GW (G0W0 from r2SCAN) run on trigonal lithium hexafluorozirconate finished: calculated direct band gap = 11.19 eV
rev-vdW-DF2 run on Sb6S4Se2Te3 in Cm finished: calculated direct band gap = 0.349 eV
HSE run on RbKNaAs in P6_3mc finished: calculated direct band gap = 0.696 eV, median of the optical transition energies = 3.341 eV
GGA-PBEsol run on RbLiTeBr4Cl2 in C2, at the lattice parameters of CsLiTeBr4Cl2 finished: calculated direct band gap = 2.752 eV
optB88-vdW run on FeGa2 in Fddd (remark: doubtful: the gap is so narrow that the bands may be crossed or inverted) finished: calculated direct band gap = 0.659 eV
HSEsol run on CdMg7S6Se2 in P3m1 finished: calculated direct band gap = 3.287 eV
PBE0-1/3 run on HgMg2Zn2SeTe4 in Cm finished: calculated direct band gap = 2.238 eV
r2SCAN+D4 run on Sb2Se2Te in R3m, strained +1.5% in shear between [11-20] and [1-100] finished: calculated direct band gap = 0.546 eV
GGA-PBEsol run on Pb3ZrTi2O9 in Pm finished: calculated direct band gap = 2.221 eV
RS-DDH run on BiMoN3 in Ama2, under uniaxial strain of +2% in the [100] direction finished: calculated direct band gap = 1.590 eV
HSE run on Mg2C in Fm-3m, +1% uniaxial strain along [111] finished: calculated direct band gap = 2.301 eV, strain energy per atom = 0.626 meV per atom, uniaxial stress (tension positive) = 1.485 GPa
GW (G0W0 from r2SCAN) run on tetragonal calcium titanate, uniaxial [100] strain of +2.4%, laterally clamped finished: calculated direct band gap = 3.872 eV [measured: unstrained CaTiO3 (orthorhombic perovskite, Pnma): smallest direct gap = 3.5 eV (Gamma-Gamma, approximate)]
HSE run on SnPb7Se4Te4 in Pm finished: calculated direct band gap = 0.726 eV
GW (G0W0 from PBEsol) run on YIn5AlN7 in R3m, biaxial ε_∥ = +2%, (0001) plane finished: calculated direct band gap = 1.013 eV
DFT-LDA run on Pb4CdTe5 in C2/m, at the lattice parameters of Pb4ZnTe5 finished: calculated direct band gap = 1.010 eV
B3LYP run on Zr2PtS4Se2 in Cm finished: calculated direct band gap = 2.022 eV
sX-LDA run on Si2CP4 in Aea2 finished: calculated direct band gap = 0.930 eV
HSE06+D3 run on C24H18N6 in P-1, biaxial ε_∥ = -1.2%, (010) plane finished: calculated direct band gap = 0.654 eV
HSE run on CBTS (BaCu2SnS4) in I222, external pressure of 1 GPa finished: calculated direct band gap = 2.054 eV [measured: BaCu2SnS4 (P31) at ambient pressure: band gap = 1.95 eV]
RS-DDH run on magnesium telluride (MgTe) in P4_2/mnm finished: calculated direct band gap = 3.575 eV, median of the optical transition energies = 6.178 eV [measured: MgTe (F-43m): band gap = 3.5 eV (quoted in the Experimental column of Table 1)]
GGA-PBEsol run on BeZnTe2 in P-4m2 finished: calculated direct band gap = 1.964 eV
DFT-LDA run on C5H5BrClN in Pca21, at 0.5 GPa finished: calculated direct band gap = 2.680 eV
HSE run on Rb2NiBrCl2I in Amm2, at the lattice parameters of Rb2PdBrCl2I finished: calculated direct band gap = 2.667 eV
HSE run on HgGa4As4S in R3m, under biaxial strain of +2.4% in the (10-10) plane, other dimensions fixed finished: calculated direct band gap = 0.705 eV, strain energy per atom = 13.53 meV per atom, mean in-plane normal stress in the tension-positive convention = 3.784 GPa
r2SCAN+D3(BJ) run on C6H8N8O8 in C2/m, at 3 GPa finished: calculated direct band gap = 1.307 eV
r²SCAN run on Zn2AsN3 in Cmc21 finished: calculated direct band gap = 2.105 eV
HSE run on Ba2SnO2S2 in P21/m finished: calculated direct band gap = 3.523 eV, median of the optical transition energies = 7.867 eV
HSE run on β-germanium nitride in P6_3/m finished: calculated direct band gap = 3.837 eV
HSE run on ordered MgS0.2Se0.2Te0.6 in R3m, under uniaxial strain of +2.4% in the [1-100] direction finished: calculated direct band gap = 2.441 eV, strain energy per atom = 2.261 meV per atom, uniaxial stress (tension positive) = 1.053 GPa
HSE run on lead(II) oxide (PbO) in P6_3mc finished: calculated direct band gap = 2.832 eV [measured: PbO (P4/nmm): smallest direct gap = 2.84 eV (300 K, optical absorption)]
SCAN run on CaNb2S6 in C2/m, -2% uniaxial strain along [100] finished: calculated direct band gap = 1.279 eV
GGA-PBEsol run on cadmium pyroarsenate (Cd2As2O7) in P-1, at the lattice parameters of Mg2As2O7 finished: calculated direct band gap = 1.870 eV